{"formula": "Tl2CdZnF6", "sg": "P4/mmm", "case": "at 4 GPa", "xc": "HSE06", "calculated smallest valence-to-conduction band gap at the same k-point [eV]": 5.175}
{"formula": "ordered Mg0.75Hg0.25Se", "sg": "P-43m", "case": "same cell size and shape as Mg3HgS4", "xc": "HSE06", "calculated smallest valence-to-conduction band gap at the same k-point [eV]": 2.754}
{"formula": "K2HfWO6", "sg": "Fm-3m", "xc": "vdW-DF3-opt2", "calculated smallest valence-to-conduction band gap at the same k-point [eV]": 2.053}
{"formula": "AuIn2AsTe2", "sg": "I-4m2", "xc": "M08-SO", "calculated smallest valence-to-conduction band gap at the same k-point [eV]": 0.970}
{"formula": "CdZn3SeTe3", "sg": "Amm2", "xc": "PBEsol", "calculated smallest valence-to-conduction band gap at the same k-point [eV]": 0.836}
{"formula": "SnGeSi4", "sg": "I-4m2", "case": "[110], [001] shear strain component = +1.2%", "xc": "r2SCAN", "calculated smallest valence-to-conduction band gap at the same k-point [eV]": 0.442}
{"formula": "SiO2", "sg": "C2221", "xc": "r²SCAN+D3(BJ)-ATM", "calculated smallest valence-to-conduction band gap at the same k-point [eV]": 6.331, "experiment": "SiO2 (P42/mnm): optical gap 8.75 eV (single crystal, 290 K, optical absorption threshold)"}
{"formula": "ZrGeC2", "sg": "P3m1", "xc": "r2SCAN", "calculated smallest valence-to-conduction band gap at the same k-point [eV]": 1.509}
{"formula": "NaAgTe", "sg": "F-43m", "xc": "HSE12s", "calculated smallest valence-to-conduction band gap at the same k-point [eV]": 1.504}
{"formula": "Sr2SiF8", "sg": "C2/m", "case": "+3% uniaxial strain along [001], other dimensions held", "xc": "r²SCANh", "calculated smallest valence-to-conduction band gap at the same k-point [eV]": 8.500, "E_strain [meV per atom]": 5.330, "stress along the uniaxial loading direction (positive for tension) [GPa]": 3.860}
{"formula": "K4BeP2", "sg": "R-3m", "xc": "GW (G₀W₀@PBEsol)", "calculated smallest valence-to-conduction band gap at the same k-point [eV]": 2.299}
{"formula": "ordered AlP0.5Sb0.5", "sg": "R3m", "case": "pressure: 4 GPa", "xc": "LDA", "calculated smallest valence-to-conduction band gap at the same k-point [eV]": 0.526}
{"formula": "Zn4InGaO7", "sg": "P63/mmc", "case": "-3.6% biaxial strain in the (11-20) plane", "xc": "PBE0", "calculated smallest valence-to-conduction band gap at the same k-point [eV]": 3.532}
{"formula": "NaLi2BiBr6", "sg": "R-3", "case": "+1.5% biaxial strain in the (0001) plane", "xc": "TASK", "calculated smallest valence-to-conduction band gap at the same k-point [eV]": 4.681}
{"formula": "In2GaP3", "sg": "I-4m2", "xc": "DD-r²SCANH", "calculated smallest valence-to-conduction band gap at the same k-point [eV]": 1.630}
{"formula": "Rb2TlInO4", "sg": "P2/m", "case": "under biaxial strain of -2% in the (010) plane", "xc": "HSE06", "calculated smallest valence-to-conduction band gap at the same k-point [eV]": 2.786}
{"formula": "KLa2NbO6", "sg": "C2/m", "case": "(010)-plane biaxial strain: +3%, cell clamped out of plane", "xc": "GW (G₀W₀@HSE06)", "calculated smallest valence-to-conduction band gap at the same k-point [eV]": 5.834}
{"formula": "PoO2", "sg": "Fm-3m", "case": "under biaxial strain of +2% in the (001) plane", "xc": "HISS+SOC", "calculated smallest valence-to-conduction band gap at the same k-point [eV]": 4.016, "E_strain [meV per atom]": 13.87, "mean in-plane stress σ_∥ (positive = tensile) [GPa]": 8.210}
{"formula": "Mg2SeI2", "sg": "P-3m1", "case": "on the lattice of Mg2SeBr2", "xc": "r²SCAN+D3(BJ)", "calculated smallest valence-to-conduction band gap at the same k-point [eV]": 3.862}
{"formula": "YAsO2S", "sg": "P3m1", "xc": "RS-DDH", "calculated smallest valence-to-conduction band gap at the same k-point [eV]": 3.388}
{"formula": "ZnIn4P4S", "sg": "R3m", "xc": "HSE12s", "calculated smallest valence-to-conduction band gap at the same k-point [eV]": 1.399, "directional harmonic mean hole mass ⟨1/m_h*⟩⁻¹ [m_e]": 0.252}
{"formula": "ordered Sc0.5Al0.5N", "sg": "R-3m", "case": "under uniaxial strain of -0.8% in the [11-20] direction", "xc": "WC", "calculated smallest valence-to-conduction band gap at the same k-point [eV]": 2.518}
{"formula": "TiO2", "sg": "Pna21", "xc": "HISS", "calculated smallest valence-to-conduction band gap at the same k-point [eV]": 5.769, "experiment": "TiO2 (anatase, I41/amd): smallest direct gap 3.5 eV"}
{"formula": "HgF2", "sg": "Pnma", "xc": "r2SCAN", "calculated smallest valence-to-conduction band gap at the same k-point [eV]": 1.349}